Calculated properties

Compound, Symmetry, System, experimental value, Theory, Remark, Result
BN, "P6₃/mmc, No. 194", +1% biaxial strain in the (0001) plane, "unstrained BN (h-BN, P63/mmc): band gap 6.1 eV", GW (G0W0 from PBE), -, calculated E_gap 5.15 eV
Mg2CaHgO4, R3m, at 5 GPa, -, vdW-DF, -, average electron effective mass 0.41 m_0
Sc₂GaN₃, "P3̄m1, No. 164", +0.5% biaxial strain in the (0001) plane, -, DFT-PBEsol, -, length of lattice vector a 3.140 Å; cell length c 7.473 Å; theoretical density 5.249 g/cm3; ⟨d_NN⟩ 2.189 Å; minimum first-shell distance around N 2.163 Å; longest center-to-vertex distance in the N coordination polyhedron 2.229 Å
TlYSn₂O₆, "I4̄2m, No. 121", -, -, DFT-PBEsol, -, volume per atom 13.1 Å³/atom
CdCl2-type NiI2, R-3m, -, -, rev-vdW-DF2, not the ground state, volume per atom 28.9 Å³/atom
Ga3N2P, P3m1, -, -, DFT-PBEsol, -, length of lattice vector a 3.384 Å; cell length c 8.471 Å; theoretical density 5.301 g/cm3; ⟨d_NN⟩ 2.010 Å
Sc₂NiFeO₆, "R3, No. 146", -, -, RPBE, -, magnetic moment 0.20 μB per atom
MoAl₂, "P4/mmm, No. 123", +1.5% biaxial strain in the (001) plane, -, DFT-PBE, -, length of lattice vector a 4.632 Å; cell length c 2.742 Å; theoretical density 4.232 g/cm3; ⟨d_NN⟩ 2.691 Å; minimum first-shell distance around Mo 2.691 Å; longest center-to-vertex distance in the Mo coordination polyhedron 2.742 Å
GaPO4, I-4, "+3.6% uniaxial strain along [110], other dimensions held", -, DFT (LDA), -, average electron effective mass 1.31 m_0
Mg₃Zn₂Se₅, "C2/m, No. 12", -, -, DFT-PBEsol, -, average electron effective mass 0.26 m_0
KScHf2O6, Amm2, -, -, DFT (r2SCAN), doubtful, average electron effective mass 2.24 m_0
TiO₂, "P4₂/nmc, No. 137", -, TiO2 (P42/mnm): volume 10.41 Å³/atom (diffraction), vdW-DF-cx, -, volume per atom 9.8 Å³/atom
delafossite CuRhO₂, -, -, volume 11.71 Å³/atom (diffraction), WC, -, volume per atom 11.6 Å³/atom
Ba4FeNiO8, Pc, "+2.25% biaxial strain in the (001) plane, other dimensions held", -, HSEsol, -, largest local spin magnetic moment μ_spin 2.984 Bohr magnetons
α-Sn, Fd-3m, +1.6% uniaxial strain along [001], -, SCAN, -, density of states within about 0.2 eV of the Fermi energy 0.103 states/eV per atom
rhombohedral Bi, R-3m, at 1.5 GPa, -, DFT (LDA), doubtful, density of states within about 0.2 eV of the Fermi energy 0.070 states/eV per atom